RbKCaSnO4 in P2/m, +3% biaxial strain parallel to (001)
functional: HISS
calculated bandgap energy: 4.4 eV

Cu3NbS3Se in R3m
functional: TASK
calculated bandgap energy: 2.0 eV

BiSb3O8 in C2, biaxially strained by +3% in the (001) plane, cell otherwise fixed
functional: DFT-LDA
calculated bandgap energy: 1.9 eV

KCs2F3 in I4/mmm
functional: r2SCAN meta-GGA
calculated bandgap energy: 3.5 eV

TaNbV2O10 in Amm2
functional: HSE06 hybrid DFT
calculated bandgap energy: 2.9 eV

K2TlInCl8 in I-4, at 1 GPa
functional: HSE06 hybrid DFT
calculated bandgap energy: 4.0 eV

LuCo2Ge2 in I4/mmm, +3% [001] uniaxial strain
functional: HISS
calculated bandgap energy: 0.0 eV

Mo2Ru2CoIrSi6 in Fmm2, +1.2% [010]/[001] shear strain
functional: HSE06 hybrid DFT
calculated bandgap energy: 0.0 eV

Sr2SeF2 in I4/mmm, on the lattice of Ba2SeF2
functional: ωB97X
calculated bandgap energy: 7.0 eV

Ba3Sb2O8 in R-3m
functional: HSE06 hybrid DFT
calculated bandgap energy: 4.7 eV

CuGeSb in P213
functional: DFT (PBEsol)
calculated bandgap energy: 0.0 eV

MgIn2HfO6 in R3, -4.5% strain along the [11-20] axis, no transverse cell relaxation
functional: SCAN
calculated bandgap energy: 3.4 eV

Nb2N in P63/mmc
functional: HSE12s+SOC
calculated bandgap energy: 0.0 eV
lab value: Nb2N (phase not stated): band gap = 0 eV (a metal, no gap)

Zr2N2Se in P63/mmc, -1% biaxial strain parallel to (0001)
functional: GLLB-SC
calculated bandgap energy: 1.4 eV

GeSi3 in Pmmn, +1.5% biaxial strain parallel to (001)
functional: MN12-SX
calculated bandgap energy: 0.8 eV

montroydite (mercuric oxide) in Pnma, +1.12% [100]/[001] shear strain
functional: HSE12
calculated bandgap energy: 3.0 eV
lab value: unstrained HgO (Pnma): band gap = 1.9 eV (powder)

Ta2TiSi2C5 in P3m1, -3% biaxial strain parallel to (11-20)
functional: DFT (PBEsol)
calculated bandgap energy: 0.0 eV

BaCuInSn2 in Imm2
functional: r²SCAN+SOC
calculated bandgap energy: 0.0 eV

Pb5S2Se2Te in R3m, +1% [0001] uniaxial strain
functional: r2SCAN meta-GGA
calculated bandgap energy: 0.7 eV

La3O4Br in P4/mmm
functional: HSE06 hybrid DFT
calculated bandgap energy: 3.9 eV

MgYScPt2 in I-4m2, +1% biaxial strain in the (001) plane
functional: HSE06 hybrid DFT
calculated bandgap energy: 0.0 eV

Ta2Mn in I4/mcm
functional: HISS
calculated bandgap energy: 0.0 eV

Ru2NiAl3 in P-3m1, pressure: 2.5 GPa
functional: WC
calculated bandgap energy: 0.0 eV

BaSiP2O8 in C2/m, -3% strain along the [010] axis, no transverse cell relaxation
functional: HSE06 hybrid DFT
calculated bandgap energy: 7.4 eV